{"formula": "Cd2Hg2STe3", "sg": "P3m1", "xc": "PET-MAD-S 1.6 (machine-learned potential)", "volume [Å³ per atom]": 33}
{"formula": "Pt2ZrS4Te2", "sg": "P3m1", "xc": "vdW-DF3-opt2", "volume [Å³ per atom]": 22}
{"formula": "ZrTi2O6", "sg": "Cm", "xc": "HSE06", "volume [Å³ per atom]": 11}
{"formula": "InGa3As4", "sg": "Amm2", "xc": "PET-OMAD-S+D3(BJ) (machine-learned potential)", "volume [Å³ per atom]": 23}
{"formula": "AgSnGaF6", "sg": "P312", "case": "at 15 GPa", "xc": "AM05", "volume [Å³ per atom]": 12}
{"formula": "La2ZnHg5Si2", "sg": "Amm2", "xc": "r2SCAN", "volume [Å³ per atom]": 23}
{"formula": "rhombohedral tungsten(IV) sulfide", "case": "at 1.5 GPa", "measured": "WS2 (R3m) at ambient pressure: volume = 17.74 Å³/atom (diffraction)", "xc": "GFN1-xTB (tight binding)", "volume [Å³ per atom]": 17}
{"formula": "InAl3N4", "sg": "P3m1", "xc": "PBEsol", "volume [Å³ per atom]": 12}
{"formula": "Mg2Sc2MoWO8", "sg": "C2/m", "xc": "HISS", "remark": "not the ground state; doubtful: the cells may be in different spin or electronic states, so their differences needn't come from the stated change", "volume [Å³ per atom]": 12}
{"formula": "Ag2HgCl2Br2", "sg": "C2", "xc": "GFN1-xTB (tight binding)", "remark": "doubtful: it relaxed to a cell whose proportions differ from the given one's by over 8%", "volume [Å³ per atom]": 32}
{"formula": "Ag2AsOF5", "sg": "Imm2", "xc": "HSE06", "volume [Å³ per atom]": 18}
{"formula": "ScLiGa2", "sg": "R-3m", "xc": "PET-MAD-S 1.6 (machine-learned potential)", "volume [Å³ per atom]": 18}
{"formula": "BiSbIn2O6", "sg": "R3", "xc": "MACE-MPA-0+D3(BJ) (machine-learned potential)", "volume [Å³ per atom]": 15}
{"formula": "Hg5SSeTe3", "sg": "R3m", "case": "-2% uniaxial strain along [0001]", "xc": "PBEsol", "volume [Å³ per atom]": 31}
{"formula": "Sc2CuAg2", "sg": "I4/mmm", "xc": "N12", "volume [Å³ per atom]": 18}
{"formula": "BiSb7", "sg": "R3m", "xc": "PBEsol", "volume [Å³ per atom]": 31}